First-principles data

As measured, LiGaS2 (Pna21) has a density of 2.94 g/cm³ (calculated X-ray density). PBE predicts that lithium gallium sulfide [#160] has a density of 3.199 g/cm³, a mean distance to the nearest neighbour of 2.430 Å, a lattice constant a of 3.603 Å, a lattice constant c of 19.50 Å and a mean distance from the Li site to its 5 nearest neighbours of 2.533 Å.
PBEsol predicts that Sr2InPS6 [#25] has a density of 3.627 g/cm³, a mean distance to the nearest neighbour of 2.401 Å, a lattice constant a of 4.360 Å, a lattice constant b of 8.536 Å, a lattice constant c of 6.317 Å and a mean distance from the P site to its 5 nearest neighbours of 2.201 Å.
r2SCAN predicts that CSi7 [Pm] has a density of 2.499 g/cm³, a mean distance to the nearest neighbour of 2.137 Å, a lattice constant a of 6.038 Å, a lattice constant b of 3.623 Å, a lattice constant c of 6.337 Å and a β of the conventional cell of 90.40 °.
PBE predicts that TiSiO4 [P-421m] has a density of 4.161 g/cm³, a mean distance to the nearest neighbour of 1.814 Å, a lattice constant a of 4.416 Å, a lattice constant c of 5.727 Å and a mean distance from the Ti site to its 6 nearest neighbours of 1.959 Å.
PBEsol predicts that Ru3O4 [Fd-3m] has a density of 7.840 g/cm³, a mean distance to the nearest neighbour of 2.011 Å, a lattice constant a of 8.537 Å and a mean distance from the Ru site to its first shell of neighbours of 2.039 Å.
PBE+D3(BJ) gives Re4Se5Te3 [P3m1] a density of 10.07 g/cm³, a mean distance to the nearest neighbour of 2.583 Å, a lattice constant a of 3.351 Å, a lattice constant c of 25.81 Å and a mean distance from the Re site to its 6 nearest neighbours of 2.594 Å.
Measurements on CoSbS (ullmannite type, high-pressure modification, P213) find a density of 7.08 g/cm³ (298 K, X-ray density). PBEsol gives cobalt antimony sulfide [#198] (-1.6% biaxial strain in the (001) plane) a density of 7.608 g/cm³, a mean distance to the nearest neighbour of 2.322 Å, a shortest distance from S to its first shell of neighbours of 2.250 Å, a longest distance from S to its first shell of neighbours of 2.512 Å and a strain normal to the (001) plane of 0.669 %.
PBE predicts that Cd3HgSe2Te2 [#156] has a density of 6.003 g/cm³, a mean distance to the nearest neighbour of 2.744 Å, a lattice constant a of 4.530 Å, a lattice constant c of 14.80 Å and a mean distance from the Hg site to its 4 nearest neighbours of 2.838 Å.
PBEsol predicts that ordered Zn0.75Hg0.25Te [#38] (Imm2 order) has a density of 6.379 g/cm³, a mean distance to the nearest neighbour of 2.652 Å, a lattice constant a of 4.366 Å, a lattice constant b of 8.740 Å and a lattice constant c of 12.38 Å.
r2SCAN gives Si3ZrO8 [#65] a density of 4.198 g/cm³, a mean distance to the nearest neighbour of 1.755 Å, a lattice constant a of 5.521 Å, a lattice constant b of 9.907 Å, a lattice constant c of 4.389 Å and a mean distance from the Si site to its 8 nearest neighbours of 2.156 Å.
When CsTe2O6 (Fd-3m) is measured, a = 10.321 Å (233 K, diffraction). r2SCAN gives CsTe2O6 [#227] a density of 5.643 g/cm³, a mean distance to the nearest neighbour of 2.112 Å, a lattice constant a of 10.45 Å and a mean distance from the Te site to its 6 nearest neighbours of 1.974 Å.
PBEsol predicts that BeCd3S2Se2 [#156] has a density of 4.993 g/cm³, a mean distance to the nearest neighbour of 2.405 Å, a lattice constant a of 4.028 Å, a lattice constant c of 13.45 Å and a mean distance from the Be site to its 4 nearest neighbours of 2.328 Å.
PBE gives Al2PCl [#166] a density of 2.530 g/cm³, a mean distance to the nearest neighbour of 2.622 Å, a lattice constant a of 3.746 Å, a lattice constant c of 19.51 Å and a mean distance from the Al site to its 3 nearest neighbours of 2.526 Å.
PBEsol predicts that CoAg [P3m1] (spins alternating (11-20) planes) has a density of 10.16 g/cm³ and a mean distance to the nearest neighbour of 2.436 Å.
PBEsol predicts that ZnHg3SeTe3 [#123] has a density of 9.292 g/cm³, a mean distance to the nearest neighbour of 2.926 Å, a lattice constant a of 5.853 Å, a lattice constant c of 5.890 Å and a mean distance from the Zn site to its 6 nearest neighbours of 2.933 Å.
PBE+D3(BJ) gives W3NbS4Se4 [#156] a density of 7.996 g/cm³, a mean distance to the nearest neighbour of 2.475 Å, a lattice constant a of 3.253 Å, a lattice constant c of 24.66 Å and a mean distance from the W site to its 6 nearest neighbours of 2.496 Å.